First-principles data

AlIn3O6 (R-3, rhombohedral) (ordered, space group R3, 12% unlike pairs) was studied in revTPSS, where its calculated electronic band gap equals 1.8 eV.

NbReS2Se2 (R3m, rhombohedral) ((0001)-plane biaxial strain: +3%) was studied in PBE+D3(BJ) (remark: doubtful: the average over energy may be far from the value at the Fermi level itself, and can even change the other way), where its density of states within about 0.2 eV of the Fermi energy equals 0.656 states/eV per atom.

As measured, Si0.5Ge0.5 (diamond-type random alloy, Fd-3m) has a highest zone-centre phonon of 490 cm⁻¹ (film, 300 K, Raman scattering). wurtzite SiGe (P63mc) (+3% biaxial strain in the (0001) plane) was studied in PET-OMat-S (machine-learned potential) (remark: without LO-TO splitting), where its highest optical phonon frequency at Γ equals 382 1/cm.

AgCrSi2O6 (C2/c, monoclinic) was studied in r2SCAN, where its maximum atom-resolved spin moment equals 2.870 Bohr magnetons.

Within r2SCAN, BaVGe3O9 (P-6c2) is found to have a net spin moment of 0.0 μB per atom.

Ni2GeSi (P21, monoclinic) ((001)-plane biaxial strain: -0.8%) was studied in PBEsol, where its distance from Ni to its farthest first-shell neighbor equals 2.929 Å and its strain perpendicular to the (001) plane equals 1.260 %.

Hf3MoN2 (Imm2, orthorhombic) was studied in LDA, where its volume per atom equals 14 Å^3/atom.

Within PBE+D3(BJ), ZrS2 (P-3m1) (-0.5% biaxial strain in the (0001) plane) is found to have a strain perpendicular to the (0001) plane of 0.195 %.

TaSnS4 (Cmmm, orthorhombic) (under an applied pressure of 3 GPa) was studied in PBEsol, where its density of states within about 0.2 eV of the Fermi energy equals 0.270 states/eV per atom.

NaSr2O6Br (Fm-3m, cubic) (keeping the NaSr2O6I lattice) was studied in PBE, where its electron effective mass equals 0.47 m_e.

As measured, unstrained AgCl (Fm-3m) has an electron mass of 0.43 m_e. Within PBE, rock-salt silver monochloride (Fm-3m, cubic) ((111)-plane biaxial strain: +1.6%) is found to have an electron effective mass of 0.27 m_e.

Within LDA, an atomically thin sheet of Sb2Te3 (diantimony tritelluride) is found to have an IP of 5.2 eV.